crystal	symmetry	system	experimental value	functional	remark	result
α-quartz silicon(IV) oxide	P3_221	-	static permittivity 4.5 (quartz, at 1.8 GHz)	r²SCAN	-	static dielectric constant 4.5
zirconium tin carbide MAX phase	P6_3/mmc	-	-	PBEsol	-	formation energy -0.89 eV/atom
InAlPBi	R3m	-	-	LDA	-	volume 27.6 Å³/atom
MnNBr	P-6m2	-	-	rVV10	not the ground state	volume 18.8 Å³/atom
anatase titanium(IV) oxide	-	+1.5% (001) biaxial strain	unstrained TiO2 (I41/amd): volume 11.35 Å³/atom (298 K, diffraction)	PBE	-	volume 11.8 Å³/atom
ScBiAu2O4	P-3m1	-	-	r²SCAN	-	hole mass (harmonic mean over directions) 1.419 m_e
MnMgF4	Cmmm	-	-	PBE	-	shear modulus (Hill average) 34.93 GPa; Young's modulus (Hill average) 92.76 GPa; largest spin moment on one atom 4.479 μB; Poisson's ratio (Hill average) 0.328; longitudinal speed of sound in a polycrystal 6.312 km/s; transverse speed of sound in a polycrystal 3.196 km/s
InGaNAs	P3m1	-	-	PBE	-	density of states within about 0.2 eV of the Fermi level 0.111 states/eV per atom; shear modulus (Hill average) 37.59 GPa; Young's modulus (Hill average) 97.51 GPa; elastic constant C11 133.2 GPa; elastic constant C12 60.85 GPa; elastic constant C13 41.05 GPa
In2S (diindium sulfide)	Pn-3m	-	-	PBE	-	formation energy 0.32 eV/atom
HfSi2O6	C222	-	-	SevenNet-l3i5 (machine-learned potential)	-	volume 17.2 Å³/atom
WZrHfC	P-6m2	constrained to the HfTiWC lattice	-	LAK	-	density of states within about 0.2 eV of the Fermi level 0.720 states/eV per atom
Fe12Ho2P7	P-6	-	-	PBE	-	lattice constant a 8.942 Å; lattice constant c 3.636 Å
Zr3Mo3GaSn	R3	-	-	PBEsol	-	lattice constant a 7.437 Å; lattice constant c 8.991 Å; density 8.676 g/cm³; mean distance to the nearest neighbour 2.647 Å; shortest distance from Sn to its first shell of neighbours 2.887 Å; longest distance from Sn to its first shell of neighbours 3.005 Å
NbW3	P4/mmm	-	-	PBEsol	-	density 16.65 g/cm³; mean distance to the nearest neighbour 2.753 Å; lattice constant a 4.495 Å; lattice constant c 3.179 Å; mean distance from the W site to its 8 nearest neighbours 2.753 Å
Zn5MgSe3Te3	P3m1	+2.25% shear deformation between [11-20] and [0001]	-	vdW-DF-cx	doubtful: the differences between the cells may be largely numerical noise or rounding	mean electron effective mass 0.12 m_e
Sb	I41/amd	-	-	TPSS	-	density of states within about 0.4 eV of the Fermi level 0.538 states/eV per atom
TiMo2N3	P-6m2	-	-	PET-OMat-S (machine-learned potential)	-	elastic constant C44 158.0 GPa; Poisson's ratio (Hill average) 0.264; longitudinal speed of sound in a polycrystal 8.393 km/s; transverse speed of sound in a polycrystal 4.750 km/s; elastic Debye temperature 729.7 K
ZnHgCdS3	P3m1	-	-	PET-MAD-S 1.6 (machine-learned potential)	-	shear modulus (Hill average) 18.31 GPa; Young's modulus (Hill average) 50.01 GPa; elastic constant C11 87.04 GPa; elastic constant C12 46.82 GPa; elastic constant C13 44.96 GPa; elastic constant C33 112.2 GPa
ordered AlP0.5As0.5	P-4m2	-	-	PBEsol	-	static dielectric constant 11.0
ordered Hf0.75Zr0.25O2	P-4m2	-	-	LDA	doubtful	hole mass (harmonic mean over directions) 1.166 m_e
InTaO4 (indium orthotantalate)	Cmmm	constrained to the InVO4 lattice	-	mBJ	-	hole mass (harmonic mean over directions) 1.998 m_e
ordered ZnS0.5Se0.5	P3m1	-	-	PBE+D3	doubtful: it includes the strain energy of another functional's geometry	formation energy -0.78 eV/atom
AlGa4InN6	Cm	-	-	HSE06@PBE	-	calculated band gap 2.64 eV
NiLaSrO4	Cmcm	-	-	r²SCAN	-	net magnetic moment 0.14 μB/atom
Si2N2O (disilicon dinitride oxide)	Cmc2_1	-2.4% (001) biaxial strain	-	PBEsol+D3(BJ)	-	mean electron effective mass 0.45 m_e
GaCuRu	I4mm	-	-	PBEsol	-	density 10.04 g/cm³; mean distance to the nearest neighbour 2.534 Å; lattice constant a 2.983 Å; lattice constant c 8.714 Å; mean distance from the Ga site to its 8 nearest neighbours 2.537 Å
MnMgOSe	Pm	constrained to the MgMnOS lattice	-	PBE	-	largest spin moment on one atom 4.002 μB
Al2GaIn3N6	Cm	+1.2% (001) biaxial strain	-	PBEsol	-	volume 13.2 Å³/atom
RuCo	R-3m	-	-	RPBE	not the ground state	density of states within about 0.2 eV of the Fermi level 1.306 states/eV per atom; mean Fermi velocity 4.237 10⁵ m/s; spin polarisation near the Fermi level -16.49 %; largest spin moment on one atom 1.069 μB
Al3NiW	I4mm	-	-	SevenNet-l3i5 (machine-learned potential)	-	volume 13.9 Å³/atom
NaCl-type strontium monoselenide	-	+3% (001) biaxial strain	-	PET-MAD-S 1.6 (machine-learned potential)	-	energy relative to the unstrained cell 17.49 meV/atom; mean in-plane stress, positive in tension 2.799 GPa
GeSc2S4	I-4m2	-	-	PBE	-	density 3.316 g/cm³; mean distance to the nearest neighbour 2.560 Å; lattice constant a 5.263 Å; lattice constant c 10.52 Å; mean distance from the S site to its first shell of neighbours 2.623 Å